Computed values

With r²SCAN, we obtain for thulium tin sulfide (Tm2SnS5) (Imm2, orthorhombic) (temperature: 300) a r2SCAN-BTE phonon thermal conductivity at 300 K, maximised over all directions of 7.64 W/(m·K), an average LTC at 300 K excluding isotope scattering, from r2SCAN Boltzmann transport calculations of 4.65 W/(m·K), a four-phonon contribution to the total scattering rate of heat-carrying phonons at 300 K (BTE, r2SCAN) of 16.6 %, a phonon mean-free-path at a normalised accumulated thermal conductivity of 0.5 at 300 K (Peierls–Boltzmann equation, r²SCAN) of 38.2 nm, a r2SCAN-BTE κl ∥ a at 300 K of 7.64 W/(m·K) and a phonon thermal conductivity along b at 300 K from r²SCAN Boltzmann transport calculations of 2.20 W/(m·K).
Calculations on lithium scandium sulfide (LiScS2) (P63mc, hexagonal) (temperature: 300, grain: 20) with r2SCAN+rVV10 yield a r2SCAN-BTE phonon thermal conductivity at 300 K, maximised over all directions of 14.45 W/(m·K), an average LTC at 300 K excluding isotope scattering, from r2SCAN Boltzmann transport calculations of 11.64 W/(m·K), a four-phonon contribution to the total scattering rate of heat-carrying phonons at 300 K (BTE, r2SCAN) of 7.8 %, a phonon mean-free-path at a normalised accumulated thermal conductivity of 0.5 at 300 K (Peierls–Boltzmann equation, r²SCAN) of 35.6 nm, a r2SCAN-BTE κl ∥ a at 300 K of 14.45 W/(m·K) and a phonon thermal conductivity along b at 300 K from r²SCAN Boltzmann transport calculations of 14.45 W/(m·K).
With r²SCAN, we obtain for copper beryllium aluminum sulfide (CuBe2AlS4) (I-4, tetragonal) (temperature: 300) a r2SCAN-BTE phonon thermal conductivity at 300 K, maximised over all directions of 15.60 W/(m·K), an average LTC at 300 K excluding isotope scattering, from r2SCAN Boltzmann transport calculations of 15.70 W/(m·K), a four-phonon contribution to the total scattering rate of heat-carrying phonons at 300 K (BTE, r2SCAN) of 9.3 %, a phonon mean-free-path at a normalised accumulated thermal conductivity of 0.5 at 300 K (Peierls–Boltzmann equation, r²SCAN) of 296.0 nm, a r2SCAN-BTE κl ∥ a at 300 K of 15.60 W/(m·K) and a phonon thermal conductivity along b at 300 K from r²SCAN Boltzmann transport calculations of 15.60 W/(m·K).
Calculations on potassium palladium telluride (K2Pd3Te4) (Fddd, orthorhombic) (temperature: 300) with r²SCAN yield a r2SCAN-BTE phonon thermal conductivity at 300 K, maximised over all directions of 0.53 W/(m·K), an average LTC at 300 K excluding isotope scattering, from r2SCAN Boltzmann transport calculations of 0.42 W/(m·K), a four-phonon contribution to the total scattering rate of heat-carrying phonons at 300 K (BTE, r2SCAN) of 17.0 %, a phonon mean-free-path at a normalised accumulated thermal conductivity of 0.5 at 300 K (Peierls–Boltzmann equation, r²SCAN) of 7.2 nm, a r2SCAN-BTE κl ∥ a at 300 K of 0.50 W/(m·K) and a phonon thermal conductivity along b at 300 K from r²SCAN Boltzmann transport calculations of 0.53 W/(m·K).
Calculations on Be3SeS2 (Imm2, orthorhombic) with r²SCAN yield a r2SCAN-BTE phonon thermal conductivity at 300 K, maximised over all directions of 78.28 W/(m·K).
With r²SCAN, we obtain for 3R-AgScO2 (temperature: 300) a r2SCAN-BTE phonon thermal conductivity at 300 K, maximised over all directions of 28.97 W/(m·K), an average LTC at 300 K excluding isotope scattering, from r2SCAN Boltzmann transport calculations of 24.08 W/(m·K), a four-phonon contribution to the total scattering rate of heat-carrying phonons at 300 K (BTE, r2SCAN) of 16.0 %, a phonon mean-free-path at a normalised accumulated thermal conductivity of 0.5 at 300 K (Peierls–Boltzmann equation, r²SCAN) of 47.9 nm, a r2SCAN-BTE κl ∥ a at 300 K of 21.43 W/(m·K) and a phonon thermal conductivity along b at 300 K from r²SCAN Boltzmann transport calculations of 21.43 W/(m·K).
Calculations on delafossite YCuO2 (R-3m, rhombohedral) (temperature: 300) with r²SCAN yield a r2SCAN-BTE phonon thermal conductivity at 300 K, maximised over all directions of 23.53 W/(m·K), an average LTC at 300 K excluding isotope scattering, from r2SCAN Boltzmann transport calculations of 20.52 W/(m·K), a four-phonon contribution to the total scattering rate of heat-carrying phonons at 300 K (BTE, r2SCAN) of 16.2 %, a phonon mean-free-path at a normalised accumulated thermal conductivity of 0.5 at 300 K (Peierls–Boltzmann equation, r²SCAN) of 132.9 nm, a r2SCAN-BTE κl ∥ a at 300 K of 18.54 W/(m·K) and a phonon thermal conductivity along b at 300 K from r²SCAN Boltzmann transport calculations of 18.54 W/(m·K).
With r²SCAN, we obtain for potassium indium germanide (K4In4Ge19) (P-43n, cubic) (temperature: 300) a r2SCAN-BTE phonon thermal conductivity at 300 K, maximised over all directions of 2.77 W/(m·K), an average LTC at 300 K excluding isotope scattering, from r2SCAN Boltzmann transport calculations of 2.81 W/(m·K), a proportion of the scattering of heat-conducting phonons due to four-phonon processes at 300 K with the r²SCAN meta-GGA of 12 %, a phonon mean-free-path at a normalised accumulated thermal conductivity of 0.5 at 300 K (Peierls–Boltzmann equation, r²SCAN) of 84.1 nm, a r2SCAN-BTE κl ∥ a at 300 K of 2.77 W/(m·K) and a phonon thermal conductivity along b at 300 K from r²SCAN Boltzmann transport calculations of 2.77 W/(m·K).
Calculations on magnesium cadmium arsenide (Mg2CdAs2) (I41/acd, tetragonal) with r²SCAN yield a r2SCAN-BTE phonon thermal conductivity at 300 K, maximised over all directions of 1.30 W/(m·K).
Calculations on half-Heusler TaFeSb (temperature: 300) with r²SCAN yield a r2SCAN-BTE phonon thermal conductivity at 300 K, maximised over all directions of 31.02 W/(m·K), an average LTC at 300 K excluding isotope scattering, from r2SCAN Boltzmann transport calculations of 31.29 W/(m·K), a four-phonon contribution to the total scattering rate of heat-carrying phonons at 300 K (BTE, r2SCAN) of 3.0 %, a phonon mean-free-path at a normalised accumulated thermal conductivity of 0.5 at 300 K (Peierls–Boltzmann equation, r²SCAN) of 64.7 nm, a r2SCAN-BTE κl ∥ a at 300 K of 31.02 W/(m·K) and a phonon thermal conductivity along b at 300 K from r²SCAN Boltzmann transport calculations of 31.02 W/(m·K). Experimentally, it has a thermal conductivity of 8.8 W/(m K) (polycrystal, 295 K, laser flash).
Calculations on cesium silver indium telluride (CsAgIn2Te4) (C2/c, monoclinic) with r2SCAN+rVV10 yield a r2SCAN-BTE phonon thermal conductivity at 300 K, maximised over all directions of 0.43 W/(m·K).
Calculations on ZrSn2O6 (Cmmm) (temperature: 300) with r²SCAN yield a r2SCAN-BTE phonon thermal conductivity at 300 K, maximised over all directions of 33.36 W/(m·K), an average LTC at 300 K excluding isotope scattering, from r2SCAN Boltzmann transport calculations of 25.54 W/(m·K), a four-phonon contribution to the total scattering rate of heat-carrying phonons at 300 K (BTE, r2SCAN) of 4.7 %, a phonon mean-free-path at a normalised accumulated thermal conductivity of 0.5 at 300 K (Peierls–Boltzmann equation, r²SCAN) of 57.0 nm, a r2SCAN-BTE κl ∥ a at 300 K of 19.85 W/(m·K) and a phonon thermal conductivity along b at 300 K from r²SCAN Boltzmann transport calculations of 21.20 W/(m·K).
With r²SCAN, we obtain for chalcopyrite MgSnSb2 (temperature: 300) a r2SCAN-BTE phonon thermal conductivity at 300 K, maximised over all directions of 9.99 W/(m·K), an average LTC at 300 K excluding isotope scattering, from r2SCAN Boltzmann transport calculations of 9.87 W/(m·K), a four-phonon contribution to the total scattering rate of heat-carrying phonons at 300 K (BTE, r2SCAN) of 17.1 %, a phonon mean-free-path at a normalised accumulated thermal conductivity of 0.5 at 300 K (Peierls–Boltzmann equation, r²SCAN) of 433.9 nm, a r2SCAN-BTE κl ∥ a at 300 K of 9.58 W/(m·K) and a phonon thermal conductivity along b at 300 K from r²SCAN Boltzmann transport calculations of 9.58 W/(m·K).
Calculations on KAlO2 (potassium metaaluminate) (Pna21, orthorhombic) (temperature: 300) with r2SCAN+rVV10 yield a r2SCAN-BTE phonon thermal conductivity at 300 K, maximised over all directions of 2.08 W/(m·K), an average LTC at 300 K excluding isotope scattering, from r2SCAN Boltzmann transport calculations of 2.02 W/(m·K), a four-phonon contribution to the total scattering rate of heat-carrying phonons at 300 K (BTE, r2SCAN) of 22.9 %, a phonon mean-free-path at a normalised accumulated thermal conductivity of 0.5 at 300 K (Peierls–Boltzmann equation, r²SCAN) of 1.5 nm, a r2SCAN-BTE κl ∥ a at 300 K of 1.89 W/(m·K) and a phonon thermal conductivity along b at 300 K from r²SCAN Boltzmann transport calculations of 2.08 W/(m·K).
With r²SCAN, we obtain for Y2O3 (yttrium(III) oxide) (R-3c, rhombohedral) (temperature: 300) a r2SCAN-BTE phonon thermal conductivity at 300 K, maximised over all directions of 13.74 W/(m·K), an average LTC at 300 K excluding isotope scattering, from r2SCAN Boltzmann transport calculations of 13.36 W/(m·K), a four-phonon contribution to the total scattering rate of heat-carrying phonons at 300 K (BTE, r2SCAN) of 3.3 %, a phonon mean-free-path at a normalised accumulated thermal conductivity of 0.5 at 300 K (Peierls–Boltzmann equation, r²SCAN) of 92.7 nm, a r2SCAN-BTE κl ∥ a at 300 K of 13.74 W/(m·K) and a phonon thermal conductivity along b at 300 K from r²SCAN Boltzmann transport calculations of 13.74 W/(m·K). Experimentally, Y2O3 (Ia-3) has a thermal conductivity of 14 W/(m K) (293 K).
Calculations on BeSiN2 (beryllium silicon nitride) (P-4m2, tetragonal) (temperature: 300, grain: 2) with r²SCAN yield a r2SCAN-BTE phonon thermal conductivity at 300 K, maximised over all directions of 320.72 W/(m·K), an average LTC at 300 K excluding isotope scattering, from r2SCAN Boltzmann transport calculations of 293.21 W/(m·K), a four-phonon contribution to the total scattering rate of heat-carrying phonons at 300 K (BTE, r2SCAN) of 2.1 %, a phonon mean-free-path at a normalised accumulated thermal conductivity of 0.5 at 300 K (Peierls–Boltzmann equation, r²SCAN) of 157.6 nm, a r2SCAN-BTE κl ∥ a at 300 K of 320.72 W/(m·K) and a phonon thermal conductivity along b at 300 K from r²SCAN Boltzmann transport calculations of 320.72 W/(m·K).